First-principles data

formula; symmetry; case; theory; result; measured
ordered Zr0.5Ti0.5Si2; Amm2; +3% biaxial strain in the (001) plane; DFT (PBEsol); "cell parameter a 3.717 Å; b 3.702 Å; c 13.71 Å; mass density 4.428 g/cm³; mean nearest-neighbour distance 2.587 Å; minimum first-shell distance around Si 2.443 Å"; -
C1 Ge1 Si1 Sn1; Pmm2; at 10 GPa; DFT (PBEsol); "cell parameter a 3.068 Å; b 3.977 Å; c 5.349 Å; mass density 5.890 g/cm³; mean nearest-neighbour distance 2.054 Å; minimum first-shell distance around Sn 2.188 Å"; -
ordered Mg0.25Zn0.75Te; I-42m; -; DFT (PBEsol); "cell parameter a 6.166 Å; c 12.31 Å; mass density 5.184 g/cm³; mean nearest-neighbour distance 2.649 Å; minimum first-shell distance around Te 2.629 Å; maximum first-shell Te–neighbour separation r_max 2.768 Å"; -
TaRu3; Pm-3m; -; DFT (PBE); "cell parameter a 3.897 Å; mass density 13.58 g/cm³; mean nearest-neighbour distance 2.756 Å"; -
Re1 S2 Se2 W1; P-6m2; -; r2SCAN+D3(BJ); "cell parameter a 3.188 Å; c 12.83 Å; mass density 8.702 g/cm³; mean nearest-neighbour distance 2.466 Å; minimum first-shell distance around W 2.411 Å; maximum first-shell W–neighbour separation r_max 2.411 Å"; -
YPb2TaO6; P4/mmm; at 12 GPa; DFT (PBE); "cell parameter a 4.120 Å; c 8.228 Å; mass density 9.276 g/cm³; mean nearest-neighbour distance 2.160 Å; minimum first-shell distance around Ta 1.919 Å; maximum first-shell Ta–neighbour separation r_max 2.060 Å"; -
ordered In0.75Ga0.25Te0.5Se0.5; P3m1; +1% biaxial strain in the (0001) plane; PBE+D3(BJ); "cell parameter a 4.155 Å; c 16.85 Å; mass density 5.454 g/cm³; mean nearest-neighbour distance 2.707 Å; minimum first-shell distance around Ga 2.629 Å; maximum first-shell Ga–neighbour separation r_max 2.704 Å"; -
Co7 Rh1; C2/m; -1% uniaxial strain along [001]; DFT (PBEsol); "cell parameter a 8.623 Å; b 5.005 Å; c 4.260 Å; mass density 9.853 g/cm³; mean nearest-neighbour distance 2.444 Å; minimum first-shell distance around Co 2.412 Å"; -
F6 Li2 Mn1; P-3m1; -2% biaxial strain in the (0001) plane; DFT (PBEsol); "cell parameter a 8.326 Å; c 4.437 Å; mass density 3.418 g/cm³; mean nearest-neighbour distance 1.845 Å; minimum first-shell distance around Li 1.954 Å; maximum first-shell Li–neighbour separation r_max 2.052 Å"; unstrained F6 Li2 Mn1 (P-3m1): a = 8.42, c = 4.59 Å (diffraction)
Cs1 F6 K1 Pt1; F-43m; +2% uniaxial strain along [111]; DFT (PBEsol); "cell parameter a 8.729 Å; mass density 4.806 g/cm³; mean nearest-neighbour distance 2.189 Å; minimum first-shell distance around F 1.951 Å; maximum first-shell F–neighbour separation r_max 1.952 Å; strain averaged over the two transverse directions -0.594 %"; -
NaSn2As2; R-3m; -; r2SCAN meta-GGA; "cell parameter a 4.028 Å; c 27.65 Å; mass density 5.261 g/cm³; mean nearest-neighbour distance 2.769 Å"; a = 4, c = 27.562 Å (rhombohedral layered Zintl phase, hexagonal setting, powder XRD)
Na5InS4; P21/m; -; DFT (PBEsol); "cell parameter a 6.700 Å; b 8.755 Å; c 7.807 Å; mass density 2.597 g/cm³; mean nearest-neighbour distance 2.620 Å; conventional-cell β 91.07 deg"; -
As1 Br1 Ta1; R3m; at 1 GPa; PBE+D3(BJ); "cell parameter a 3.164 Å; c 42.01 Å; mass density 9.186 g/cm³; mean nearest-neighbour distance 2.674 Å; mean bond length between the Br site and its 3 nearest neighbours 2.653 Å"; -
MnVOF5; P31; -; PBE+U; "cell parameter a 5.464 Å; c 13.78 Å"; -
Bi1 O6 Pb2 Ta1; Pmm2; -; rev-vdW-DF2; "cell parameter a 3.942 Å; b 7.975 Å; c 5.394 Å; mass density 8.817 g/cm³; mean nearest-neighbour distance 2.095 Å"; -
C1 N2 Ta3; C2/m; -0.5% uniaxial strain along [100]; r2SCAN meta-GGA; "cell parameter a 10.03 Å; b 4.378 Å; c 6.307 Å; mass density 14.84 g/cm³; mean nearest-neighbour distance 2.176 Å; minimum first-shell distance around Ta 2.151 Å"; -
Al3 Ni1 Pt1; P3m1; -; DFT (PBEsol); "cell parameter a 4.109 Å; c 5.040 Å; mass density 7.542 g/cm³; mean nearest-neighbour distance 2.472 Å"; -
Cd2 Fe1 O6 P1; Cmc2_1; -; PBE+U; "cell parameter a 8.936 Å; b 11.24 Å; c 5.168 Å"; -
Al2 N7 Sc4 Y1; R3m; at 4 GPa; DFT (PBE); "cell parameter a 3.141 Å; c 53.55 Å; mass density 4.582 g/cm³; mean nearest-neighbour distance 2.196 Å; minimum first-shell distance around Al 2.130 Å; maximum first-shell Al–neighbour separation r_max 2.133 Å"; -
ordered Si0.5Sn0.5; I-4m2; at 3 GPa; DFT (PBEsol); "cell parameter a 5.241 Å; c 2.945 Å; mass density 6.025 g/cm³; mean nearest-neighbour distance 2.722 Å; minimum first-shell distance around Sn 2.722 Å; maximum first-shell Sn–neighbour separation r_max 2.945 Å"; -
TiW5; Cmmm; at 3 GPa; DFT (PBEsol); "cell parameter a 3.142 Å; b 4.459 Å; c 13.30 Å; mass density 17.24 g/cm³; mean nearest-neighbour distance 2.715 Å; mean bond length between the Ti site and its 8 nearest neighbours 2.724 Å"; -
monoclinic GaAlO3; -; -1.6% uniaxial strain along [100]; DFT (PBEsol); "cell parameter a 11.91 Å; b 3.010 Å; c 5.744 Å; mass density 4.800 g/cm³; mean nearest-neighbour distance 1.808 Å; minimum first-shell distance around O 1.765 Å"; -
Mo2 Ru1 Si6; P-3m1; at 1.5 GPa; r2SCAN meta-GGA; "cell parameter a 3.647 Å; c 11.86 Å; mass density 5.611 g/cm³; mean nearest-neighbour distance 2.452 Å; minimum first-shell distance around Ru 2.424 Å; maximum first-shell Ru–neighbour separation r_max 2.435 Å"; -
rock-salt PbS; -; -; DFT (PBE); "cell parameter a 6.009 Å; mass density 7.325 g/cm³; mean nearest-neighbour distance 3.004 Å; minimum first-shell distance around Pb 3.004 Å; maximum first-shell Pb–neighbour separation r_max 3.004 Å"; a = 5.936 Å (halite, 298 K), density 7.5 g/cm³ (300 K)